According to revPBE, CoNiAl$_2$(010) surface [Pmc2$_1$] (14.8 Å film) has a work function φ of 4.04 eV.
According to r2SCAN meta-GGA, neutral V$_{\mathrm{Ge}}$ in ordered TiSi$_{0.5}$Ge$_{0.5}$ [Pmmm] (32-atom cell, from the pure elements) (remark: doubtful: it includes the strain energy of another functional's geometry) has a formation enthalpy of 2.10 eV.
At the r2SCAN meta-GGA level, ScCdSn [P$\bar{6}$2m] shows a calculated VBM–CBM gap of 0.00 eV.
According to DFT (PBEsol), ordered Hf$_{0.5}$Zr$_{0.5}$O$_2$ [P2$_1$/m] has a shortest interatomic distance of 2.065 Å.
At the DFT (PBEsol) level, Tl3NbSe4 [I-43m] shows an average volume per atom of 29.5 Å³ per atom.
According to DFT-LDA, the (11-20) surface of GaAlO3 [R3c] (4.9 Å film) has a calculated VBM–CBM gap of 2.13 eV. In the lab, GaAlO3 (alloy, R-3c) shows a band gap of 6.45 eV (film, XPS energy-loss onset).
According to PBE+D3(BJ), Sb$_{\mathrm{Nb}}$ in HfNbS$_4$ [P2/m] (1 in 4) has a lattice constant a of 5.694 Å, a unit cell dimension b of 3.531 Å, a lattice parameter c of 6.148 Å, an average distance from the dopant site to its 6 nearest neighbors of 2.614 Å and a relative change in volume per atom of 4.271 %.
According to DFT (PBE), Bi substituting for Sb (next to 4 Al) in Ga3Al2Sb5 [I-4m2] (4% Bi) has a lattice constant a of 4.402 Å, a lattice parameter c of 31.15 Å, an average distance from the dopant site to its 4 nearest neighbors of 2.755 Å and a relative change in volume per atom of 0.229 %.
According to PBE+D3(BJ), a sheet of InGaSeTe [P3m1] (1 layer) has a mean nearest-neighbour distance of 2.639 Å, a height difference Δz between the highest and lowest atoms of 5.250 Å and a lattice constant a of 4.037 Å.
According to r2SCAN meta-GGA, a neutral Hf-on-Zr antisite in HfZr2Ti2N5 [C2/m] (30-atom cell, from the pure elements) has a formation enthalpy of 0.00 eV.
According to r2SCAN meta-GGA, In$_2$Al$_2$AsSb$_3$ [Pm] has a lattice constant a of 8.834 Å, a unit cell dimension b of 4.414 Å and a lattice parameter c of 12.47 Å.
According to mBJ, neutral Li$_{\mathrm{i}}$ in hexagonal lithium peroxide (32-atom cell) (remark: doubtful) has a calculated largest E$_g$ near the Fermi energy of 3.513 eV. Measurements on undoped LiO (P63/mmc) find an optical gap of 3.0 eV (powder, 295 K, UV/Vis diffuse reflectance).
At the DFT-LDA level, the (100) surface of In6Al [C2/m] (17.5 Å film) shows a calculated VBM–CBM gap of 0.00 eV.
According to r2SCAN meta-GGA, WN (tungsten mononitride) [P3m1] has a lattice constant a of 2.899 Å and a lattice parameter c of 6.422 Å.
At the r2SCAN+rVV10 level, ordered Sn$_{0.5}$Ge$_{0.5}$C [P2$_1$/m] shows a density of states N(E) averaged over approximately E$_F$ ± 0.4 eV of 0.059 states/eV per atom.
At the DFT (PBEsol) level, Ga$_{\mathrm{Ni}}$ (6-fold site) in spinel trinickel tetrasulfide (16.7% Ga) shows a density of states N(E) averaged over approximately E$_F$ ± 0.4 eV of 0.624 states/eV per atom.